Calculated properties

Task: estimate the r2SCAN result for the 197Au Mössbauer spectrum of monoclinic Pd<sub>6</sub>AuBi<sub>2</sub> (#12).
Answer: Au Mössbauer ΔE<sub>Q</sub> -1.06 mm/s, electric field gradient V<sub>zz</sub> at Au -9.21 ×10²¹ V/m² and asymmetry parameter η of the Au EFG tensor 0.72

Task: estimate the r2SCAN result for monoclinic Sc<sub>3</sub>PtGe<sub>3</sub> (#12).
Answer: electric field gradient V<sub>zz</sub> at Pt 18.9 ×10²¹ V/m² and asymmetry parameter η of the Pt EFG tensor 0.22

Q: What does r2SCAN give for orthorhombic Sr<sub>2</sub>CuAl (#38)?
A: The density of states at the Fermi level is 0.47 per eV per atom and the unenhanced Sommerfeld coefficient γ is 4.40 mJ/(mol K²).

Task: estimate the r2SCAN with HSE06 band edges result for the hydrogen interstitial in tetragonal Ba<sub>4</sub>Zr<sub>3</sub>O<sub>10</sub> (#139) (in the growth regime where the defect forms most readily).
Answer: defect formation energy with E<sub>F</sub> halfway between the VBM and CBM 0.49 eV

Task: estimate the r2SCAN result for monoclinic HgCd<sub>5</sub>O<sub>6</sub> (#12).
Answer: root-mean-square displacement of oxygen atoms along a at 298 K 0.096 Å, rms vibrational amplitude of O in the b direction at 298 K 0.096 Å and rms vibrational amplitude of oxygen in the c direction at 298 K 0.097 Å

Q: What does r2SCAN+U give for orthorhombic CaCoO(AsO<sub>4</sub>) (#19)?
A: The Bader partial charge averaged over Ca sites is 1.66 e, the Bader partial charge averaged over Co sites is 1.73 e, the Bader partial charge averaged over As sites is 2.80 e and the Bader partial charge averaged over O sites is -1.24 e.

Q: What does r2SCAN give for Ca2HfPt4Ga3 (P-4m2)?
A: The electric field gradient V<sub>zz</sub> at Hf is 6.67 ×10²¹ V/m².

Task: estimate the r2SCAN result for orthorhombic YAlB<sub>4</sub> (#55).
Answer: luminous transmittance T<sub>lum</sub> for a 10 nm thin film 36 %

Q: What does r2SCAN give for Pd5PtAl2 (Pbam)?
A: The electric field gradient V<sub>zz</sub> at Pt is -10.8 ×10²¹ V/m², the asymmetry parameter η of the Pt EFG tensor is 0.17 and the asymmetry parameter η of the Al EFG tensor is 0.05.

Task: estimate the r2SCAN result for orthorhombic NbNi<sub>2</sub>Ir (#63).
Answer: electric field gradient V<sub>zz</sub> at Ir 12.7 ×10²¹ V/m², asymmetry parameter η of the Ir EFG tensor 0.71, abs(C<sub>Q</sub>) for Ir 250 MHz and max. NQR freq. (Ir) 135 MHz

Task: estimate the r2SCAN result for V2Ni3Ga (Cmmm).
Answer: D<sub>sw</sub> 450 meV Å² and exchange stiffness 11 pJ/m

Task: estimate the r2SCAN with spin–orbit coupling result for tetragonal Sc<sub>4</sub>FeCo (#123).
Answer: MAE/V -0.030 MJ/m³ and anisotropy energy E<sub>ani</sub> -0.011 meV per magnetic atom

Q: What does r2SCAN give for tetragonal RhIr<sub>2</sub>InB (#123)?
A: The abs(C<sub>Q</sub>) for B is 0.348 MHz and the max. NQR freq. (B) is 0.174 MHz.

Task: estimate the GW (G₀W₀@r2SCAN) result for Cu2SiS3 (Cmc21).
Answer: calculated E<sub>g</sub> (direct) 2.70 eV, Z<sub>VBM</sub> 0.72, quasiparticle renormalization factor Z at the CBM 0.78, calculated E<sub>g</sub> (with SOC) 2.45 eV and calculated minimum direct band gap with spin-orbit coupling 2.67 eV
As measured, Cu2SiS3 (Cc) has a band gap of 2.56 eV (powder).

Q: What does HSE06 with spin–orbit coupling give for 4H-germanium (#194)?
A: The thermoelectric power of the undoped crystal at 300 K with density-of-states scattering is -588 μV/K, the thermoelectric power of the undoped crystal at 600 K with density-of-states scattering is -366 μV/K and the thermoelectric power of the undoped crystal at 900 K with density-of-states scattering is -217 μV/K.

Task: estimate the r2SCAN with spin–orbit coupling result for hexagonal Ca<sub>2</sub>CoGa<sub>3</sub> (#194).
Answer: Ga orbital moment for magnetization along the c axis 0.000 μ_B and μ<sub>orb</sub> of Ga (spins ∥ [120]) -0.002 μ_B